In4Al4P7As [#3] | DFT-HSE06 | computed largest energy gap near the Fermi level 2.143 eV | computed highest occupied to lowest unoccupied eigenvalue gap 2.143 eV
Y5ScN6 [#12], In on the Y site (site 3 of 3), 1 in 15 | rVV10 | computed largest energy gap near the Fermi level 0.378 eV | computed highest occupied to lowest unoccupied eigenvalue gap 0.378 eV
CdHg2ZnS4 [#156], Ga on the Cd site, 1 in 4 | r²SCAN+rVV10 | computed largest energy gap near the Fermi level 0.317 eV | computed highest occupied to lowest unoccupied eigenvalue gap 0.000 eV
Pb3SnS4 [#31], neutral Pb vacancy (site 1 of 2), 32-atom cell | GW (G0W0@r²SCAN) | computed largest energy gap near the Fermi level 0.589 eV | computed highest occupied to lowest unoccupied eigenvalue gap 0.589 eV
Li3N (lithium nitride) [#191], S on the N site, 1 in 8 | DFT-r2SCAN (remark: doubtful: the moment doesn't fit the electron count, so bands are partly filled on this k-mesh) | computed largest energy gap near the Fermi level 1.005 eV | computed highest occupied to lowest unoccupied eigenvalue gap 0.000 eV; vs observed: undoped Li3N (hexagonal alpha-Li3N, P6/mmm): band gap = 2.18 eV (single crystal, optical measurement)
Cd2SnSe4 [I-4] | DFT-HSE06 | computed largest energy gap near the Fermi level 1.709 eV | computed highest occupied to lowest unoccupied eigenvalue gap 1.709 eV
Cd2HgSeTe2 [#156], neutral antisite Hg on the Cd sublattice (next to 3 Se and 1 Te), 36-atom cell | DFT-HSE06 | computed largest energy gap near the Fermi level 0.444 eV | computed highest occupied to lowest unoccupied eigenvalue gap 0.444 eV
3R-MoS2 [R3m], As substituting for S (site 1 of 2), 12.5% As | HSE06+D3(BJ) | computed largest energy gap near the Fermi level 0.686 eV | computed highest occupied to lowest unoccupied eigenvalue gap 0.000 eV
CdZn3S3Te [#8] | r²SCAN-L | computed largest energy gap near the Fermi level 0.562 eV | computed highest occupied to lowest unoccupied eigenvalue gap 0.562 eV
layered perovskite Rb2NiF4 | DFT-HSE06 | computed largest energy gap near the Fermi level 6.257 eV | computed highest occupied to lowest unoccupied eigenvalue gap 6.257 eV | largest local spin magnetic moment μ_spin 1.784 μ_B
KRhTe2 [R3m] | DFT-PBEsol | computed largest energy gap near the Fermi level 0.393 eV | computed highest occupied to lowest unoccupied eigenvalue gap 0.393 eV
In4GaAl3P8 [#8], neutral In vacancy (site 3 of 3), 32-atom cell | DFT-HSE06 (remark: doubtful: the moment doesn't fit the electron count, so bands are partly filled on this k-mesh) | computed largest energy gap near the Fermi level 0.742 eV | computed highest occupied to lowest unoccupied eigenvalue gap 0.000 eV | cell spin magnetic moment 0.505 μ_B | largest local spin magnetic moment μ_spin 0.055 μ_B